DFT results

Ag2ZnSnS4 [I-42m], +0.75% biaxial strain in the (110) plane by PBEsol → strain normal to the (110) plane -0.747 %
Sn2Si [Imma], +1% uniaxial strain along [010] by r2SCAN → volume 29.8 Å³/atom
fluorite-type PtSn2, (001) in-plane biaxial strain of -0.8% by PBEsol → lowest optical phonon at the zone centre (negative if imaginary) 132.6 cm⁻¹
MoN2Ti [P-3m1, #164] by PBEsol → lattice constant a 2.833 Å, lattice constant c 5.531 Å, density 7.421 g/cm³, mean distance to the nearest neighbour 2.128 Å
CdN2Si [P3m1, #156], with the lattice vectors of ZnSiN2 by PBE (remark: without LO-TO splitting) → top optical phonon 1210 cm-1
AsIn, (001) in-plane biaxial strain of +1% by GFN1-xTB (tight binding) → lowest optical phonon at the zone centre (negative if imaginary) 224.8 cm⁻¹
LaO2STi [P4/mmm, #123], at a pressure of 2 GPa by PBE → volume 15.1 Å³/atom
MoReS4, sheet, +1% uniaxial strain along the shortest lattice vector by PBE → work function 4.30 eV
LaYAl2O6 [Fm-3m] by SevenNet-l3i5 (machine-learned potential) → bulk modulus 199 GPa
La3Sn [Pm-3m, #221] by PBE+D3(BJ) (remark: doubtful) → mean Fermi velocity 3.197 10⁵ m/s
Be2Ge2Pb [P4/nmm, #129] by PBEsol → volume 16.8 Å³/atom
CdF2 [P42/mnm], +2.4% biaxial strain in the (001) plane, other dimensions held by PBEsol → mean distance to the nearest neighbour 2.265 Å, shortest distance from Cd to its first shell of neighbours 2.265 Å, longest distance from Cd to its first shell of neighbours 2.279 Å
Pt3S6Se2Ti [P3m1, #156], under biaxial strain of +2.4% in the (0001) plane, other dimensions fixed by PBE+D3(BJ) → energy relative to the unstrained cell 14.22 meV/atom, mean in-plane stress, positive in tension 5.049 GPa
CdMgNa2 [P63/mmc, #194] by PBE → elastic constant C33 27.05 GPa, elastic constant C44 6.35 GPa
fluorite-type CoSi2, +1% [111] uniaxial strain by PET-OMAD-S (machine-learned potential) (remark: without LO-TO splitting) → top optical phonon 338 cm-1
O4SiSn [P-3m1, #164] by MACE-MPA-0 (machine-learned potential) (remark: without LO-TO splitting) → top optical phonon 1087 cm-1
CoGd4In [F-43m, #216] by PBE+U → energy of formation -0.25 eV/atom
hexagonal ReB2 [P63/mmc], -1% uniaxial strain along [1-100] by PBEsol → lowest optical phonon at the zone centre (negative if imaginary) 152.2 cm⁻¹
gamma-GaSe [R3m, #160], (0001) in-plane biaxial strain of +1.2% by rev-vdW-DF2 → lowest optical phonon at the zone centre (negative if imaginary) 55.71 cm⁻¹
Ba2FeO6W [Fm-3m, #225] by PBEsol → bulk modulus 153 GPa
LuNiP [F-43m, #216] by r2SCAN (remark: without LO-TO splitting) → top optical phonon 246 cm-1
MgNa2Se4Sn [C2/m, #12] by PBE → density 4.335 g/cm³, mean distance to the nearest neighbour 2.786 Å, lattice constant a 14.27 Å, lattice constant b 4.002 Å, lattice constant c 6.867 Å, β of the conventional cell 99.48 °
CdS2Zn [Cm, #8], -0.5% [001] uniaxial strain by AM05+U → calculated band gap 1.67 eV
GeSiSn2 [Pmm2, #25] by MACE-MPA-0 (machine-learned potential) → bulk modulus 51 GPa
B2 MnPd [Pm-3m, #221], -1% [001] uniaxial strain by LDA (VWN) → net moment 0.00 μB/atom
shandite-type Co3S2Sn2, ferromagnetic (0001) sheets with alternating magnetization by PBEsol → volume 15.0 Å³/atom; vs measured: Co3S2Sn2 (R-3m): volume 15.54 Å³/atom (diffraction)
AuCl [P42/ncm, #138] by LDA (VWN) (remark: doubtful) → mean electron mass 0.80 m_e
Al2GaInP4 [R3m, #160], (0001) in-plane biaxial strain of -1% by PET-OMAD-S (machine-learned potential) → lowest optical phonon at the zone centre (negative if imaginary) 48.20 cm⁻¹
IrPt3Si4 [Pm, #6], (010) in-plane biaxial strain of +2.4% by PET-MAD-S 1.6 (machine-learned potential) → volume 15.2 Å³/atom
Nb2GeS [Imm2] by PBE → calculated band gap 0.00 eV
BiSbSe3, sheet, in-plane εxx = εyy = +2% by HSE06 (remark: doubtful) → ionization energy 6.07 eV
Ag3Bi2Ni3 [Pm, #6] by r2SCAN (remark: doubtful: it includes the strain energy of another functional's geometry) → energy of formation 0.23 eV/atom